| compound | symmetry | case | theory | result | lab value |
|---|---|---|---|---|---|
| CaPdSn | No. 62 | - | r2SCAN+rVV10 | heat of formation -0.85 eV atom⁻¹ | - |
| CdGeTeO6 | P312 | - | HSE06 | calculated Eg^dir 4.25 eV; calculated band gap in the presence of spin-orbit coupling 3.77 eV | - |
| monoclinic GeAs | - | - | r2SCAN+rVV10 | density 5.19 g/cc; E_hull (compound itself excluded from the hull) -12 meV atom⁻¹; cohesive energy (E_coh) 3.62 eV atom⁻¹ | density = 5.37 g/cm³ (SiAs type, directly measured density) |
| Er2Fe3Al | No. 166 | (10-11) facet | r²SCAN | workfunction 2.78 eV | - |
| SrNb6O16 | No. 38 | (0 1 0) facet | r²SCAN | γ_surf 1.15 J/m2 | - |
| Ca2AlF7 | No. 62 | - | r²SCAN | mean atomic volume 12.8 Å3/atom | volume = 12.84 Å³/atom (diffraction) |
| Cd2Sn2Bi3P | No. 5 | - | r2SCAN+rVV10 | density 6.88 g/cc; E_hull (compound itself excluded from the hull) 78 meV atom⁻¹; cohesive energy (E_coh) 2.56 eV atom⁻¹; total DOS at the Fermi energy 0.02 per eV per atom | - |
| NaCd2InTe4 | No. 121 | - | DD-r2SCANH with spin-orbit coupling | calculated band-gap energy 1.88 eV | - |
| MgGa2PbAs4 | No. 121 | - | r2SCAN+rVV10 | κL along the highest-κ direction at 300 K (r2SCAN, BTE) 10.67 W/m-K | - |
| CaTeO3 | No. 4 | - | r2SCAN+rVV10 | total magnetic moment per atom 0.00 μ_B/atom | - |
| LiSr3RuO6 | No. 167 | - | r²SCAN | density 5.21 g/cc; E_hull (compound itself excluded from the hull) -64 meV atom⁻¹; cohesive energy (E_coh) 5.22 eV atom⁻¹ | - |
| Sr2P2S6 | No. 14 | - | r²SCAN | bulk modulus B0 32 GPa | - |